* Ba3 S1 Se2 in P-3m1: vdW-DF3-opt2 hole mass (harmonic mean over directions) 0.506 m_e
* Lu2 O1 Y2 in P4/mmm: GGA-PBEsol resistivity times mean free path, ρλ (along c) 12.86 10⁻¹⁶ Ω m²
* Be2 Bi1 Li2 P1 in P4mm: AK13 (remark: doubtful) mean electron effective mass 0.44 m_e
* Ge1 O4 Zn2 in Cmmm: r2SCAN meta-GGA volume 10.4 Å³/atom; vs experimental value: Ge1 O4 Zn2 (R-3): volume 13.41 Å³/atom (diffraction)
* CaIr2SiGe in I4mm, +2% biaxial strain in the (100) plane: PET-OMat-S (machine-learned potential) energy relative to the unstrained cell 9.383 meV/atom, mean in-plane stress, positive in tension 4.100 GPa
* Ge1 V3 in P4/mmm: AM05 density of states within about 0.2 eV of the Fermi level 0.968 states/eV per atom, mean Fermi velocity 2.310 10⁵ m/s
* As1 I6 Li2 Tl1 in R-3, uniaxial strain ε = +1% along [0001]: GGA-PBEsol static dielectric constant 17.8
* Au1 Ta5 in Cmmm: r2SCAN meta-GGA lowest optical phonon at the zone centre (negative if imaginary) 80.62 cm⁻¹
* TiNbSb in I4mm: AM05 density of states within about 0.2 eV of the Fermi level 0.640 states/eV per atom, mean Fermi velocity 3.618 10⁵ m/s, Drude plasma energy (mean over directions) 3.808 eV, Drude plasma energy (in the basal plane) 3.554 eV, Drude plasma energy (along c) 4.272 eV, resistivity times mean free path, ρλ (mean over directions) 15.10 10⁻¹⁶ Ω m²
* ordered Sc4ZrZn0.5Hg0.5 in I4/mmm: HSE06 hybrid DFT (remark: without LO-TO splitting) highest zone-center phonon frequency 222 cm-1
* Cs1 In1 Te2 in I-4m2: GW (G₀W₀@HSE06) theoretical smallest direct gap 2.026 eV
* Ba2SH2 in P-3m1, at 4.5 GPa: DD-r2SCANH theoretical smallest direct gap 4.026 eV
* In4 O8 Sn1 in C2/m: MACE-MPA-0 (machine-learned potential) lowest optical phonon at the zone centre (negative if imaginary) 61.65 cm⁻¹
* ordered In0.2Ga0.8P0.6As0.4 in R3m, under 1.5 GPa pressure: r2SCAN meta-GGA lattice constant a 3.953 Å, lattice constant c 48.54 Å, density 4.827 g/cm³, mean distance to the nearest neighbour 2.380 Å, mean distance from the Ga site to its 4 nearest neighbours 2.402 Å
* ordered SrInAlTe2.5Se1.5 in P1: PET-MAD-S 1.6 (machine-learned potential) shear modulus (Hill average) 14.55 GPa, Young's modulus (Hill average) 36.77 GPa, highest zone-centre vibration of the computed cell 359.0 cm⁻¹, energy of mixing from SrInAlTe4 and SrInAlSe4 in the P4/nbm structure 18.21 meV/atom, Poisson's ratio (Hill average) 0.263, longitudinal speed of sound in a polycrystal 3.079 km/s
* Mg1 Ni2 Zr1 in P4/mmm: DFT-LDA (remark: without LO-TO splitting) highest zone-center phonon frequency 302 cm-1